First-principles data

Calculations on a sheet of WNbTe4 (+2% biaxial strain in its plane) with DFT (LDA) yield a workfunction of 5.1 eV.
With DFT-PBEsol, we obtain for scandium aluminate (R3m) (+2% axial strain along [11-20] at fixed cross-section) a calculated VBM–CBM gap of 4.0 eV.
With SevenNet-l3i5 (machine-learned potential), we obtain for RbKRhF$_{6}$ (F-43m) (+1.5% strain applied along the [001] axis) a ΔE vs. the undeformed cell of 0.218 meV per atom and a σ$_{uniaxial}$ (tensile > 0) of 0.259 GPa.
Calculations on LaPbAlTiO$_{6}$ (F-43m) with SCAN yield an average volume per atom of 11 A^3/atom.
With DFT-PBEsol, we obtain for GeSnSi4N8 (P1) (+1.2% uniaxial strain along [100]) a length of lattice vector a of 5.844 angstrom, a unit cell dimension b of 5.800 angstrom, a lattice parameter c of 5.801 angstrom, a mass per unit volume of 4.568 g/cm^3, an average nearest-neighbor distance ⟨d$_{NN}$⟩ of 1.766 angstrom and a minimum distance from Si to its nearest neighbors of 1.701 angstrom.
Calculations on hcp Al (P63/mmc) (-1.6% biaxial strain in the (0001) plane) with DFT-PBE (remark: without LO-TO splitting) yield a highest Γ-point phonon frequency of 308 cm⁻¹.
With DFT-PBE, we obtain for C15 TaCo2 (Fd-3m) (+3.6% uniaxial strain along [001]) a calculated VBM–CBM gap of 0.0 eV.
With DFT-PBE, we obtain for copper gallium selenide (P3m1) an average volume per atom of 23 A^3/atom. In the lab, CuGaSe2 (I-42d) shows a volume of 21.76 Å³/atom (293 K, diffraction).
With DFT-PBEsol, we obtain for Cd$_{3}$SeTe$_{2}$ (C2) (+3% equibiaxial strain in (001), other strain components zero) an average nearest-neighbor distance ⟨d$_{NN}$⟩ of 2.804 angstrom, a minimum distance from Te to its nearest neighbors of 2.865 angstrom and a d$_{max}$ from Te to its first coordination shell of 2.885 angstrom.
With DFT-PBEsol, we obtain for Cd$_{2}$MgF$_{6}$ (P-3m1) a wavenumber of the lowest-lying optical phonon at the Brillouin zone centre (negative if imaginary) of 80.66 cm⁻¹, an orientationally averaged electronic relative permittivity ε$_{r}$,∞ of 2.671, a directionally averaged long-wavelength refractive index of 1.635 and a double refraction (n$_{e}$ − n$_{o}$) of -0.001.
With PBE+U, we obtain for Pb2NiMoO6 (Fm-3m) a highest spin moment of any atom of 1.730 Bohr magnetons.
Calculations on kieserite-type H₂CoSeO₅ (-3% biaxial strain in the (001) plane) with DFT-PBE yield a net magnetization of 0.3 Bohr magnetons per atom.
With DFT-PBEsol, we obtain for ThGa$_{12}$ (Fm-3m) a bulk modulus B$_{0}$ of 63 GPa.
Calculations on PtPd$_{2}$NiSi$_{4}$ (Pm) with DFT-PBE (remark: doubtful: it includes the strain energy of another functional's geometry) yield a ΔH$_{f}$ of -0.5 eV/atom.
With DFT-PBE, we obtain for Ga$_{2}$NAs (P3m1) (+0.5% biaxial strain parallel to (10-10)) an average volume per atom of 18 A^3/atom.
Calculations on beta-silicon nitride (P6$_{3}$/m) (+0.8% strain applied along the [0001] axis) with SevenNet-l3i5 (machine-learned potential) yield a ΔE vs. the undeformed cell of 0.957 meV per atom and a σ$_{uniaxial}$ (tensile > 0) of 3.593 GPa.
Calculations on Fe$_{3}$Ni (Pm-3m) with PW91 (remark: doubtful) yield a DOS near E$_{F}$ (about ±0.2 eV) of 1.976 states/eV per atom and a ⟨v$_{F}$⟩ of 2.506 10⁵ m/s.
Calculations on Ruddlesden-Popper dicalcium manganate (I4$_{1}$/acd) with PBE+U yield a highest spin moment of any atom of 2.980 Bohr magnetons. Measurements on Ca2MnO4 (I41/acd) find an ordered moment of 2.6 μB (for Mn, 1.5 K, neutron powder diffraction).
Calculations on Sn2SeTe (R-3m) with DFT-PBEsol yield an average volume per atom of 28 A^3/atom.
With PET-OMat-S (machine-learned potential), we obtain for Ta2ReRu (Fm-3m) (remark: without LO-TO splitting) a highest Γ-point phonon frequency of 180 cm⁻¹.
Calculations on AlGaN$_{2}$ (R-3m) with revPBE yield an average volume per atom of 9 A^3/atom.
Calculations on Ba2In2O5 (Ima2) (-2% uniaxial strain along [100]) with DFT-PBEsol yield a calculated VBM–CBM gap of 1.1 eV. In experiments on Ba2In2O5 (Ima2), the optical gap is 2.94 eV (at an unstated temperature, by diffuse reflectance spectroscopy, on a polycrystal).
Calculations on platinum (Fm-3m) with DFT (r2SCAN) yield a c$_{44}$ of 57.96 GPa. As measured, Pt (Fm-3m) has a C44 of 76.5 GPa (fcc).
With PBE+D3, we obtain for Ge$_{3}$Si$_{3}$N$_{8}$ (R3) (-2.4% strain applied along the [0001] axis) a CBM effective mass of 0.39 mₑ.